First-principles data

With SCAN+rVV10, we obtain for cubic YTiF6 (space group Fm-3m) a N(E) within ~0.2 eV of E_F of 0.928 states/eV per atom, a spin polarization near E_F of 100 % and a largest on-site spin moment of 0.902 μ_B.
Calculations on trigonal Nb2Mn (space group P-3m1) with vdW-DF-C09 yield a N(E) within ~0.2 eV of E_F of 0.761 states/eV per atom.
With r2SCAN, we obtain for trigonal AgLaPt2Al2 (space group P-3m1) a N(E) within ~0.2 eV of E_F of 0.502 states/eV per atom.
Calculations on CoCu6 (space group R-3m) with vdW-DF2 yield a N(E) within ~0.2 eV of E_F of 0.455 states/eV per atom, a spin polarization near E_F of -29.30 % and a largest on-site spin moment of 1.409 μ_B.
With PBEsol, we obtain for orthorhombic TiNiSi4 (space group F222) a N(E) within ~0.2 eV of E_F of 0.590 states/eV per atom.
Calculations on A15 V3Pd (space group Pm-3n) (+1.12% shear strain between [001] and [110]) with BEEF-vdW yield a N(E) within ~0.2 eV of E_F of 1.646 states/eV per atom.
Calculations on tetragonal La2Pd4GaAl3 (space group P-4m2) (-2.4% axial strain in the [001] direction) with vdW-DF yield a N(E) within ~0.2 eV of E_F of 0.619 states/eV per atom.
Calculations on AlB2-type chromium diboride (space group P6/mmm) with LDA+SOC (remark: doubtful: the run may have ended in a false, metastable or unconverged electronic or spin state) yield a N(E) within ~0.2 eV of E_F of 1.156 states/eV per atom, a ⟨v_F⟩ of 2.735 10⁵ m/s and a largest on-site spin moment of 0.000 μ_B. Measurements on CrB2 (P6/mmm) find an ordered moment of 0.5 μB (hexagonal C32 (AlB2-type), single crystal, for Cr, neutron scattering).
With LDA+SOC, we obtain for tetragonal UCoP2 (space group P4/nmm) (+3% axial strain in the [001] direction) a N(E) within ~0.2 eV of E_F of 1.834 states/eV per atom, a largest on-site spin moment of 1.007 μ_B and a maximum on-site orbital magnetic moment (absolute value) of 1.329 μ_B.
With r2SCAN+rVV10, we obtain for trigonal V2AgTe4 (space group P3m1) a N(E) within ~0.2 eV of E_F of 0.414 states/eV per atom, a spin polarization near E_F of 99.63 % and a largest on-site spin moment of 1.832 μ_B.
With PBEsol+D3, we obtain for orthorhombic InAgO (space group Cmme) a N(E) within ~0.2 eV of E_F of 0.105 states/eV per atom.
With rev-vdW-DF2, we obtain for rhombohedral tantalum disulfide (space group R-3m) (+1.2% axial strain in the [11-20] direction) a N(E) within ~0.2 eV of E_F of 0.519 states/eV per atom, a strain energy per atom of 1.310 meV atom⁻¹ and a longitudinal stress in uniaxial tension (+) or compression (−) of 1.826 GPa.